First-principles data

| Compound | Space group | Method | Remark | Volume [Å^3/atom] | lab value |
|---|---|---|---|---|---|
| RbMgAgTe2 | I-4m2 | PBEsol | - | 30.8 | - |
| intermetallic Fe2RhAu | I4/mmm | PET-OMat-S (machine-learned potential) | - | 14.1 | - |
| W3SeO12 | R-3 | r²SCAN | - | 11.9 | - |
| V2TaMoS8 (vanadium tantalum molybdenum sulfide) | Imm2 | rev-vdW-DF2 | - | 17.9 | - |
| Cs2KRbTe6 (cesium potassium rubidium telluride) | Cm | MS2 | - | 42.6 | - |
| SrCoSi | P4/nmm | SevenNet-0 (machine-learned potential) | doubtful: it relaxed to a cell whose proportions differ from the given one's by over 8% | 21.9 | - |
| intermetallic BaSrPt2Pb6 | Amm2 | r²SCAN | - | 29.7 | - |
| Ta3NbCo8 | Imm2 | PBEsol | - | 12.2 | - |
| Mg2Hg8SeS7Te2 | C2 | SevenNet-0+D3(BJ) (machine-learned potential) | - | 27.2 | - |
| ZrTa2N (zirconium tantalum nitride) | P4/nmm | r²SCAN+SOC | - | 15.4 | - |
| VAlO3 | P21/m | PET-OMat-S+D3(BJ) (machine-learned potential) | not the ground state | 11.0 | - |
| Ni3Cu5 | Fmmm | r²SCAN | - | 11.0 | - |
| intermetallic NiPdTl12 | I4/mmm | r²SCAN | - | 27.3 | - |
| intermetallic TaNbSn4 | I422 | PBEsol | - | 21.8 | - |
| Zr2Sn | Pnma | r²SCAN+SOC | - | 22.3 | - |
| intermetallic Zr2Ir2FeCo | C2/m | PBEsol | - | 15.0 | - |
| Fr3CuAg2Sb2 (francium copper silver antimonide) | C2/m | PET-MAD-S 1.6 (machine-learned potential) | - | 38.0 | - |
| Co4Ni2Al9 | R3 | r²SCAN | - | 13.4 | - |
| SnPtTe4 (tin platinum telluride) | P2/m | PBEsol | - | 26.9 | - |
| intermetallic Co2Pt2Ni3 | P-1 | PBEsol | - | 11.9 | - |
| Li4Mg4BiAs3 (lithium magnesium bismuth arsenide) | P-43m | PET-OMAD-S (machine-learned potential) | - | 20.9 | - |
| intermetallic PdPb2 | I4/mcm | HSE06 | - | 23.5 | volume = 22.95 Å³/atom (diffraction) |
| MgTl2SiSe4 | I-42m | LDA | - | 24.4 | - |
| hcp silver | - | r²SCAN | - | 17.3 | volume = 17.81 Å³/atom (diffraction) |